DFT results

Calculations on BaSrNb2O6 (space group P4/mmm) (P = 10 GPa) with DFT (r2SCAN) yield a volume per atom of 12.8 Å3/atom.
Calculations on Co3PtSi8 (space group Cmmm) (P = 4 GPa) with DFT (PBE) yield a volume per atom of 13.3 Å3/atom.
Calculations on hafnium(IV) silicate (HfSiO4) (space group F-43m) with RPBE yield a volume per atom of 24.2 Å3/atom. Measurements on HfSiO4 (I41/amd) find a volume of 10.73 Å³/atom (diffraction).
Calculations on Sn2GeSi5 (space group Cm) (uniaxially strained by +1% along [100]) with GFN1-xTB (tight binding) yield a volume per atom of 24.4 Å3/atom.
Calculations on Al2GaAs3 (space group I-4m2) with DFT-LDA yield a volume per atom of 22.4 Å3/atom.
With PBE+U, we obtain for ZnCr2O4 (space group I41/amd) a volume per atom of 10.9 Å3/atom. When ZnCr2O4 (Fd-3m) is measured, the volume is 10.32 Å³/atom (298 K, diffraction).
Calculations on GeSiO4 (space group P21) (under biaxial strain of -2.4% in the (100) plane) with PBE+D3 yield a volume per atom of 13.5 Å3/atom.
Calculations on Pb2ZrSnO6 (space group Pmm2) with DFT (PBE) yield a volume per atom of 14.6 Å3/atom.
Calculations on Sc3AlN4 (space group P21/m) (under biaxial strain of -3.6% in the (001) plane) with DFT (PBEsol) yield a volume per atom of 9.9 Å3/atom.
Calculations on NaInS2 (space group R-3m) (under biaxial strain of +2% in the (0001) plane) with DFT (PBEsol) yield a volume per atom of 21.3 Å3/atom. Measurements on unstrained NaInS2 (R-3m) find a volume of 20.76 Å³/atom (diffraction).
Calculations on Al5NP4 (space group R3m) with DFT (PBE) yield a volume per atom of 18.7 Å3/atom.
Calculations on Pb2ZrNbO6 (space group P4/mmm) with DFT (PBEsol) yield a volume per atom of 13.7 Å3/atom.
With PET-OMat-S (machine-learned potential), we obtain for W3MoSi8 (space group C2/m) (under biaxial strain of +3% in the (010) plane) a volume per atom of 14.3 Å3/atom.
With DFT (r2SCAN), we obtain for Ru3SiGe4 (space group P3m1) (-0.75% biaxial strain in the (0001) plane) a volume per atom of 17.5 Å3/atom.
With DFT-LDA, we obtain for SrCu2O3 (space group Cmmm) (P = 3 GPa) a volume per atom of 12.2 Å3/atom.
With DFT (r2SCAN), we obtain for FeB-type hafnium monosilicide a volume per atom of 16.9 Å3/atom. In experiments on HfSi (Pnma), the volume is 16.97 Å³/atom (diffraction).
Calculations on NbSSe (space group P-3m1) with PBE+D3(BJ) yield a volume per atom of 20.0 Å3/atom.
Calculations on InGaAl2N4 (space group Pm) with DFT-LDA yield a volume per atom of 11.6 Å3/atom.
Calculations on hcp gold (under biaxial strain of +0.5% in the (11-20) plane) with EAM (force field) yield a volume per atom of 16.9 Å3/atom. As measured, unstrained Au (P63/mmc) has a volume of 17.77 Å³/atom (diffraction).
Calculations on Cu6GaAlF12 (space group R-3m) with DFT (PBEsol) yield a volume per atom of 13.8 Å3/atom.
Calculations on Mo3SnS8 (space group P-6m2) with rev-vdW-DF2 yield a volume per atom of 18.9 Å3/atom.
Calculations on half-Heusler LuPtBi with MACE-MPA-0 (machine-learned potential) yield a volume per atom of 24.4 Å3/atom.
Calculations on cubic lead(II) zirconate with SevenNet-l3i5 (machine-learned potential) yield a volume per atom of 14.9 Å3/atom. Measurements on PbZrO3 (Pbam) find a volume of 14.25 Å³/atom (300 K, diffraction).
Calculations on Cd4SeTe3 (space group P3m1) (under biaxial strain of +2% in the (0001) plane) with PET-OMAD-S (machine-learned potential) yield a volume per atom of 33.4 Å3/atom.
Calculations on aluminium (Al) (space group Fm-3m) with DFT (r2SCAN) yield a volume per atom of 15.9 Å3/atom. In the lab, Al (Fm-3m) shows a volume of 16.41 Å³/atom (diffraction).
Calculations on CaCl2-type CaBr2 (space group Pnnm) with PW91 yield a volume per atom of 33.5 Å3/atom. When it is measured, the volume is 32.74 Å³/atom (diffraction).
Calculations on InAlSb2 (space group F-43m) with RPBE yield a volume per atom of 34.2 Å3/atom.
With PET-OMat-S+D3(BJ) (machine-learned potential), we obtain for Y4CdAs4S (space group R3m) a volume per atom of 31.5 Å3/atom.
Calculations on elemental iron (Fe) (space group Im-3m) (initial structure: Fmmm) with SevenNet-l3i5 (machine-learned potential) yield a volume per atom of 11.5 Å3/atom. Experimentally, it has a volume of 11.77 Å³/atom (300 K, diffraction).
With rigid-ion Morse (force field), we obtain for Ba3ZrTi2O9 (space group Amm2) (remark: doubtful) a volume per atom of 13.5 Å3/atom.
With MACE-MPA-0 (machine-learned potential), we obtain for BaSr2Ti3O9 (space group Cmmm) (under biaxial strain of -1% in the (001) plane) a volume per atom of 12.4 Å3/atom.
With CHGNet 0.3.0+D3(BJ) (machine-learned potential), we obtain for CaAl2HfO6 (space group R32) (P = 2.5 GPa) a volume per atom of 9.7 Å3/atom.